DFT results

Formula & Space group & Case & Functional & Remark & Result & measured \\
\hline
neodymium zinc sulfide (Nd$_{4}$ZnS$_{3}$) & I4/mmm, no. 139 & - & r2SCAN meta-GGA & - & density 6.20 g/cm³; energy above competing phases -2 meV/atom; states at Fermi level 0.34 per eV per atom & - \\
L12 ScAl$_{3}$ & - & (111)-oriented surface & r2SCAN meta-GGA & - & work function 4.37 eV & - \\
MgZn3O4 & Pm-3m & - & r2SCAN meta-GGA & - & shear modulus 88 GPa; Young's modulus 229 GPa & - \\
manganese carbide (Mn$_{3}$C$_{2}$) & R-3c, no. 167 & (20-25)-oriented surface & r2SCAN meta-GGA & - & surface energy 1.98 J/m² & - \\
Sc2Ni2Sn & Cmmm & - & r2SCAN meta-GGA & - & density 6.25 g/cm³; energy above competing phases 20 meV/atom; cohesive energy 4.71 eV/atom; states at Fermi level 0.60 per eV per atom & - \\
h-TiAl$_{2}$ & - & - & r2SCAN meta-GGA & - & bulk modulus 118 GPa & - \\
niobium nickel arsenide (NbNi$_{4}$As$_{2}$) & P4$_{2}$/mnm, no. 136 & - & r2SCAN meta-GGA & - & volume 12.7 Å³ per atom & - \\
titanium vanadium phosphide (TiVP) & Pnma, no. 62 & - & r2SCAN+rVV10 & - & energy of formation -0.93 eV per atom & - \\
lithium calcium antimonide (LiCaSb) & Pnma, no. 62 & - & r2SCAN meta-GGA & - & energy of formation -1.11 eV per atom & - \\
bismuth manganese oxide (Bi$_{3}$MnO$_{7}$) & Pm, no. 6 & - & r2SCAN+U & - & density 8.63 g/cm³; energy above competing phases 54 meV/atom & - \\
Ti$_{2}$VPt$_{5}$ intermetallic & Ibam, no. 72 & - & r2SCAN meta-GGA & - & volume 15.1 Å³ per atom & - \\
scandium zinc sulfide (Sc$_{4}$ZnS$_{2}$) & Cmcm, no. 63 & (023)-oriented surface & r2SCAN meta-GGA & - & surface energy 1.15 J/m² & - \\
chalcopyrite ZnSnAs$_{2}$ & I-42d, no. 122 & (110)-oriented surface & r2SCAN+rVV10 & - & surface energy 0.80 J/m² & - \\
BaGdCuO$_{2}$(BO$_{3}$) & P4bm, no. 100 & (112)-oriented surface & r2SCAN meta-GGA & may be polar & surface energy 1.11 J/m² & - \\
perovskite Mn$_{2}$CrSbO$_{6}$ & - & - & r2SCAN+U & - & volume 10.6 Å³ per atom & volume 10.63 Å³/atom (300 K, diffraction) \\
lead vanadium oxide (Pb$_{2}$V$_{3}$O$_{9}$) & Cc, no. 9 & - & derived from the RPA on the spins' coupling (on r2SCAN+U's orbitals) & too small to rank the orders & lead of the best antiparallel order over parallel spins by the RPA 1 meV per magnetic atom & - \\
titanium manganese boride (Ti$_{3}$MnB$_{4}$) & Pm, no. 6 & NM calculation & r2SCAN meta-GGA & - & volume 9.8 Å³ per atom & - \\
Mn$_{3}$(AsO$_{4}$)$_{2}$ & P2$_{1}$/c, no. 14 & - & r2SCAN+U & - & shear modulus 32 GPa; Young's modulus 84 GPa & - \\
LaMn$_{2}$GeN & Cmcm, no. 63 & - & r2SCAN meta-GGA & - & shear modulus 67 GPa; Young's modulus 163 GPa & - \\
TaOs3 & P63/mmc & - & r2SCAN meta-GGA & - & shear modulus 118 GPa; Young's modulus 319 GPa & - \\
FeRhS4 & P21/c & (10-1) surface & r2SCAN meta-GGA & - & work function 5.24 eV & - \\
Mn$_{2}$FeAl$_{3}$ intermetallic & P4/mmm, no. 123 & - & r2SCAN meta-GGA & - & shear modulus 79 GPa; Young's modulus 195 GPa & - \\
Li$_{2}$TeS$_{3}$ & P2$_{1}$/c, no. 14 & - & r2SCAN meta-GGA & - & energy of formation -0.80 eV per atom & - \\
manganese tin oxide (MnSn$_{2}$O$_{6}$) & P4$_{2}$/mnm, no. 136 & - & r2SCAN meta-GGA & - & lead of the best altermagnetic order over the best other -6.4 meV per magnetic atom & - \\